{"compound": "CuPtBiS3", "space_group": "P212121", "system": "(001) surface, 18.7 Å film", "method": "HISS", "calculated minimum direct band gap [eV]": 1.916}
{"compound": "aluminum nitride AlN", "space_group": "P4_2/mnm", "system": "(110) surface plane, 16.8 Å slab", "method": "HSE", "calculated minimum direct band gap [eV]": 3.809, "lab value": "AlN (F-43m): smallest direct gap = 5.93 eV (film, spectroscopic ellipsometry)"}
{"compound": "BeZn2Se2Te", "space_group": "P3m1", "system": "(11-20) surface, 6.0 Å film", "method": "HSE12s", "calculated minimum direct band gap [eV]": 2.873}
{"compound": "Cu2CdSiSe3Te(010)", "space_group": "Cm", "system": "8.2 Å slab", "method": "HSE", "calculated minimum direct band gap [eV]": 2.281}
{"compound": "alpha-CuAlBr4(101)", "space_group": "P-42c", "system": "15.0 Å slab", "method": "HSE", "calculated minimum direct band gap [eV]": 4.157, "lab value": "bulk CuAlBr4 (P-42c): optical gap = 4.39 eV (powder, diffuse reflectance onset)"}
{"compound": "LaH2Cl", "space_group": "R-3m", "system": "free-standing 2D crystal, 2 ML", "method": "HISS", "calculated minimum direct band gap [eV]": 3.972, "hole eff. mass (directional harmonic avg.) [mₑ]": 0.280}
{"compound": "cesium lutetium telluride CsLuTe2", "space_group": "R-3m", "system": "(11-20) surface plane, 8.8 Å slab", "method": "DFT-LDA", "calculated minimum direct band gap [eV]": 1.686}
{"compound": "HgZn4STe4(100)", "space_group": "Imm2", "system": "8.5 Å slab", "method": "GGA-PBEsol", "calculated minimum direct band gap [eV]": 1.580}